We ran PW91 on TaNb2C3(001) surface (I4/mmm) (13.5 Å film) and found that its work function is 3.7 eV.

When SnGeSb2Te5(010) surface (Cm) (9.1 Å film) is calculated with PBE, the work function is 4.4 eV.

When the (111) surface of Al (Fm-3m) (14.0 Å film) is calculated with LDA, the work function is 4.2 eV. As measured, the (111) surface of Al (Fm-3m) has a work function of 4.25 eV (fcc, (111) face).

We ran LDA on RhNiAs(100) surface (P4/nmm) (5.3 Å film) and found that its work function is 4.9 eV.

When the (10-10) surface of Ta5NbN6 (P-62m) (13.5 Å film) is calculated with r2SCAN, the work function is 4.6 eV.

We ran r2SCAN on the (100) surface of HfNi2Si2 (I4/mmm) (5.6 Å film) and found that its work function is 4.7 eV.

When InTe(101) surface (I4/mcm) (10.8 Å film) is calculated with PBE, the work function is 4.2 eV.

When AuAg(11-20) surface (R-3m) (4.3 Å film) is calculated with PBEsol, the work function is 4.9 eV.

We ran PBEsol on Li2Pt3B(001) surface (P4332) (5.1 Å film) and found that its work function is 4.4 eV.

When a (110)-cut slab of GaSb (about 9 Å thick, with N for the outermost Sb) is calculated with LDA, the work function is 5.1 eV.

When ordered PtCd0.5Zn0.5(110) surface (P4/mmm) (6.1 Å film) is calculated with r2SCAN, the work function is 4.7 eV.

We ran PBE+D3(BJ) on CdSnP2(11-20) surface (R3m) (6.3 Å film) and found that its work function is 5.1 eV.

We ran r2SCAN on the (010) surface of β-AuSe (C2/m) (5.6 Å film) and found that its work function is 4.8 eV.

We ran PBE on WGeSi(110) surface (I4mm) (4.6 Å film) and found that its work function is 4.5 eV.

When the (100) surface of MoSi2-type FeAl2 (I4/mmm) (7.4 Å film) is calculated with PBEsol (remark: doubtful), the work function is 4.3 eV.

When TiGeSi(100) surface (C2/c) (10.6 Å film) is calculated with r2SCAN, the work function is 4.3 eV.

We ran PBEsol on γ-MoC(11-20) surface (P-6m2) (5.8 Å film) and found that its work function is 4.3 eV. When MoC (phase not stated) is measured, the work function is 3.8 eV.

When FeSi-type RuSi(001) surface (9.5 Å film) is calculated with PBE, the work function is 4.6 eV.

When AuCuSn8(010) surface (C222) (5.9 Å film) is calculated with PBE+rVV10L, the work function is 3.8 eV.

We ran PBEsol on a Br_S center in a sheet of SnS2 (1 in 24) and found that its work function is 5.3 eV.

We ran PBE+D4 on B2AsSb(11-20) surface (R3m) (5.3 Å film) and found that its work function is 5.1 eV.

We ran PBEsol on the (100) surface of AgCu2Sn (Pmn21) (4.4 Å film) and found that its work function is 4.6 eV.

We ran PBE on the (10-10) surface plane of sudburyite (PdSb) (3.6 Å film) and found that its work function is 5.0 eV.

We ran PBE on TiGaSb(100) surface (Fdd2) (4.0 Å film) and found that its work function is 4.4 eV.

We ran PBE on the (100) surface of AgAl5 (C2/m) (21.2 Å film) and found that its work function is 4.0 eV.

When Sn3SSe2(10-10) surface (P-3m1) (3.6 Å film) is calculated with PBE, the work function is 4.3 eV.

When a neutral V_Sb center in a sheet of BiSbS3 (20-atom cell) is calculated with AM05 (remark: doubtful), the work function is 5.9 eV.

When MnNiTe2(10-10) surface (P-3m1) (6.9 Å film) is calculated with MS2 (remark: doubtful), the work function is 4.7 eV.

We ran PBE on Mo(110) surface (8.9 Å film) and found that its work function is 4.6 eV. Experimentally, it has a work function of 4.95 eV ((110) face).

When ZrGa2-type TiAl2(100) surface (11.8 Å film) is calculated with PBE, the work function is 4.2 eV.

When LiIr(11-20) surface (P-6m2) (5.3 Å film) is calculated with PBEsol, the work function is 4.0 eV.

When the (0001) surface of WMo3 (R-3m) (4.6 Å film) is calculated with PBEsol, the work function is 4.0 eV.